PbZrO$_3$ (lead zirconate) (Amm2, No. 38), (001) plane strained biaxially by +1% by PET-MAD-S 1.6 (machine-learned potential) => mean atomic volume 15 Å3/atom [experiment: unstrained PbZrO3 (Amm2): volume = 14.36 Å³/atom (diffraction)]
cubic barium zirconate, P = 4 GPa by PBEsol => mean atomic volume 14 Å3/atom [experiment: BaZrO3 (Pm-3m) at ambient pressure: volume = 14.73 Å³/atom (diffraction)]
MgNb$_2$ intermetallic (P6$_3$/mmc, No. 194) by PW91 => mean atomic volume 18 Å3/atom
gallium aluminum phosphide Ga$_2$AlP$_3$ (P3m1, No. 156), (11$\bar{2}$0) plane strained biaxially by -1% by PBE => mean atomic volume 21 Å3/atom
vanadium tantalum oxide VTaO$_4$ (Cmc2$_1$, No. 36), P = 10 GPa by PBEsol => mean atomic volume 11 Å3/atom
MoCo$_2$Al intermetallic (Fm$\bar{3}$m, No. 225), uniaxial [001] strain of -1.5% by LDA => mean atomic volume 12 Å3/atom
GeSe$_2$ (germanium diselenide) (P4$_2$/nmc, No. 137) by PBE+D3 => mean atomic volume 26 Å3/atom
ordered W$_{0.5}$Mo$_{0.5}$S$_{0.5}$Se$_{1.5}$ (P3m1, No. 156) by GFN1-xTB (tight binding) => mean atomic volume 19 Å3/atom
zirconium chromium antimonide Zr$_{10}$CrSb$_5$ (I422, No. 97) by revPBE => mean atomic volume 22 Å3/atom
Ta$_2$CS (R$\bar{3}$m, No. 166), (10$\bar{1}$0) plane strained biaxially by -3.6% by PBE => mean atomic volume 13 Å3/atom
MnBC (P-6m2) by SevenNet-l3i5 (machine-learned potential) (remark: doubtful: it relaxed to a cell whose proportions differ from the given one's by over 8%) => mean atomic volume 8 Å3/atom
ZrPdSi2 (Pmn21), +1% uniaxial strain along [001] by PBEsol => mean atomic volume 15 Å3/atom